[DFT-r2SCAN] GaSr3 (No. 123): density = 3.300 g/cm³, mean distance to the nearest neighbour = 3.530 Å, lattice constant a = 4.014 Å, lattice constant c = 10.39 Å, mean distance from the Ga site to its 8 nearest neighbours = 3.369 Å
[MACE-MPA-0 (machine-learned potential)] Be3Zn4S5Se2 (R3m): formation energy = -0.83 eV per atom
[MACE-MPA-0 (machine-learned potential)] B2 TiRu (Pm-3m): volume = 14.6 Å³ per atom [expt.: volume = 14.42 Å³/atom (diffraction)]
[DFT-PBEsol] Hf5Ru (No. 123): density of states within about 0.2 eV of the Fermi level = 0.995 states/eV per atom
[SevenNet-0 (machine-learned potential)] Ba4SrMgN2Bi2 (Cmmm): shear modulus (Hill average) = 19.15 GPa, Young's modulus (Hill average) = 49.43 GPa, Poisson's ratio (Hill average) = 0.291, longitudinal speed of sound in a polycrystal = 3.349 km/s, transverse speed of sound in a polycrystal = 1.819 km/s, elastic Debye temperature = 190.8 K
[PET-OMat-S (machine-learned potential)] CsNbS2 (P-6m2): bulk modulus = 70 GPa
[DFT-r2SCAN] Pb4CdS2Se3 (R-3m): volume = 26.9 Å³ per atom
[r2SCAN+rVV10] MoTe8W3 (No. 44), ε_biax = +2% in the (010) plane: lattice constant a = 3.617 Å, lattice constant b = 28.17 Å, lattice constant c = 6.265 Å, density = 8.679 g/cm³, mean distance to the nearest neighbour = 2.739 Å, shortest distance from W to its first shell of neighbours = 2.736 Å